First-principles data

CaZn₃O₄ [P-4m2]
functional: BLYP
elastic-constant Debye temperature TD: 379.9 K

PbVAsO₆ [P312]
functional: PBEsol
elastic-constant Debye temperature TD: 385.2 K

V3CoIr2 [C2/m]
functional: MACE-MPA-0 (machine-learned potential)
elastic-constant Debye temperature TD: 393.8 K

Cd₃HgBe₂Te₆ [P3m1]
functional: PBEsol
elastic-constant Debye temperature TD: 181.0 K

Ti4PAsBiSb [P2/m]
functional: HSE06
elastic-constant Debye temperature TD: 368.2 K

Pd₂Si [P4/nmm]
functional: MACE-MPA-0 (machine-learned potential)
elastic-constant Debye temperature TD: 264.4 K
experimental value: Pd2Si (P-62m): Debye temperature 337 K (calorimetric, low-temperature specific heat)

BaNiCu [P-6m2]
functional: SG4
elastic-constant Debye temperature TD: 228.4 K

post-perovskite CaRuO₃
functional: PBEsol
elastic-constant Debye temperature TD: 580.7 K
experimental value: Debye temperature 607 K (polycrystal, calorimetric, low-temperature heat capacity)

γ-MgH₂, Pca2_1 starting structure
functional: PET-OMAD-S (machine-learned potential)
elastic-constant Debye temperature TD: 697.5 K

RbH₂SeI [Pmma]
functional: PBEsol
elastic-constant Debye temperature TD: 106.2 K

CsNaHgTe₂ [I-4m2]
functional: WC
elastic-constant Debye temperature TD: 135.2 K

Ga₅AlSb₄As₂ [P3m1]
functional: HSE06
elastic-constant Debye temperature TD: 283.1 K

YTl2InCl6 [R3]
functional: HSE06
elastic-constant Debye temperature TD: 102.4 K

Rb5AuI4 [I4/mmm]
functional: PBEsol
elastic-constant Debye temperature TD: 105.3 K

CsMgAgS₂ [Cmme]
functional: AM05
elastic-constant Debye temperature TD: 175.4 K

Li₄IClBr₂ [I-4]
functional: SevenNet-l3i5 (machine-learned potential)
elastic-constant Debye temperature TD: 165.6 K